DFT results

Within r2SCAN+U, Al2Ni4O25Ti9 (No. 4) is found to have an E_form of -2.87 eV atom⁻¹.
Within r2SCAN, CoIrSc2Si2 (No. 26) (remark: the magnetic order is undecided) is found to have a maximum local moment m_max of 0.60 μ_B, a magnetic polarization J of 0.00 T, a magnitude of the spin polarization at the Fermi level of 0.00 % and a lowest energy among non-FM spin configurations, referenced to FM of -4 meV per magnetic atom.
Within LDA, PdIn (Pm-3m) is found to have a density ρ of 11.06 g/cm³, a signed distance to the hull of all other phases (positive above) of 14 meV atom⁻¹ and a density of states at the Fermi level of 0.34 per eV per atom.
GaGeS2 (No. 164) was studied in r2SCAN+D4, where its cell volume per atom equals 21.5 Å³ per atom.
Ti31S32 (Cm) was studied in r2SCAN, where its E_form equals -1.64 eV atom⁻¹.
Ba2O12Re2W (No. 15) was studied in r2SCAN, where its density ρ equals 5.54 g/cm³, its signed distance to the hull of all other phases (positive above) equals 27 meV atom⁻¹ and its cohesive energy per atom equals 6.02 eV atom⁻¹.
GdLiN4Si2 (No. 82) (pH: 7) was studied in a Pourbaix diagram (r2SCAN, with tabulated energies of ions and oxides), where its Pourbaix decomposition energy at pH 7 and 1.23 V equals 3.14 eV atom⁻¹, its fraction of non-O, non-H atoms dissolved or released as gas at pH 7 and 1.23 V equals 100 % and its PBR based on oxygen-containing solid products (pH 7, 1.23 V) equals 0.0.
Within r2SCAN, MoO6RbTa (No. 46) is found to have a total magnetic moment per atom of 0.00 Bohr magnetons per atom.